- RaSiF6 (space group F-43m): r2SCAN V/N 17.1 Å³/atom
- BiOF (space group Pbcm): r2SCAN V/N 14.7 Å³/atom [experiment: BiOF (P4/nmm): volume = 14.57 Å³/atom (diffraction)]
- ZrTiVO6 (space group Pna21): r2SCAN+U V/N 10.5 Å³/atom
- NiC (space group P-3m1): r2SCAN+rVV10 V/N 9.4 Å³/atom
- Sn3Si3Bi (space group P1): r2SCAN V/N 29.6 Å³/atom
- TmTe (space group P6_3/mmc): r2SCAN V/N 28.1 Å³/atom [experiment: TmTe (Fm-3m): volume = 27.57 Å³/atom (diffraction)]
- Mo5P3 (space group P63/m): r2SCAN+rVV10 V/N 14.4 Å³/atom
- PtAlNbO6 (space group Pbcn): r2SCAN V/N 10.3 Å³/atom
- Cr2Cd2C (space group P-3m1): r2SCAN V/N 14.8 Å³/atom
- InRhVO6 (space group P-1): r2SCAN V/N 12.0 Å³/atom
- La3Ag3Al2 (space group P21/m): r2SCAN V/N 25.4 Å³/atom
- CuGa2RhS5 (space group Cm): r2SCAN+rVV10 V/N 18.9 Å³/atom